formula; symmetry; system; method; remark; result; observed
Ti2CeO6(11-20) surface; No. 162; slab thickness = 10.1 Å; SCAN+rVV10; doubtful: it includes the strain energy of another functional's geometry; surface energy 1.3 J/m²; -
In4PdSr; No. 11; Y_Sr center, sublattice concentration 1/4; SG4; -; density of states within about 0.4 eV of the Fermi level 0.376 states/eV per atom; -
ordered InP0.4As0.6(1 0 0) surface; No. 119; slab thickness = 6.4 Å; MVS; -; calculated band gap 1.1 eV; InP0.4As0.6 (alloy, F-43m): band gap = 0.79 eV (film, 77 K, photoluminescence)
In2Sc3YN6; No. 5; O_N center (site 1 of 3), sublattice concentration 1/18; HSE06; -; substitution energy -2.0 eV; -